First-principles data

alpha-anhydrous magnesium sulfate, -1.5% biaxial strain in the (001) plane; PET-MAD-S 1.6 (machine-learned potential); energy relative to the unstrained cell 3.156 meV/atom; mean in-plane stress, positive in tension -3.119 GPa
GaScO₃ [Cm], -0.8% biaxial strain in the (010) plane; DFT-PBE; volume 11 Å³ per atom
PdTe2 [P-3m1]; DFT (LDA); volume 23 Å³ per atom; vs experiment: volume = 23.90 Å³/atom (113 K, diffraction)
CrTaO4 [I41md], +1.6% biaxial strain in the (110) plane; DFT-PBEsol; lattice constant a 6.565 Å; lattice constant c 6.065 Å; density 7.551 g/cm³; mean distance to the nearest neighbour 1.952 Å; shortest distance from Ta to its first shell of neighbours 1.932 Å; longest distance from Ta to its first shell of neighbours 2.043 Å
hafnium titanate [P2₁/m]; DFT-PBEsol; electron effective mass 1.73 electron masses
FeMnO₃ [R3c]; PET-OMat-S (machine-learned potential) (remark: without LO-TO splitting); highest zone-center phonon 567 cm⁻¹
Al₂InP₃ [Imm2]; MACE-MPA-0 (machine-learned potential); volume 23 Å³ per atom
ScBN₂ [P6̄2m]; SevenNet-0 (machine-learned potential) (remark: doubtful: it includes the strain energy of another functional's geometry); formation energy -1.0 eV per atom
CdZnCl4, sheet, +0.5% biaxial strain in its plane; PW91; electron affinity 4.0 eV
NiCo₂Fe₃ [Cmmm]; DFT-PBEsol; density of states within about 0.2 eV of the Fermi level 1.031 states/eV per atom; spin polarisation near the Fermi level -73.35 %; largest spin moment on one atom 2.745 μB
Zn₃HgS₃Se [P3m1], +1% uniaxial strain along [1-100]; DFT-HSE06; computed band gap 2.0 eV
MoTi [Cmme]; DFT-r2SCAN; density of states within about 0.2 eV of the Fermi level 1.257 states/eV per atom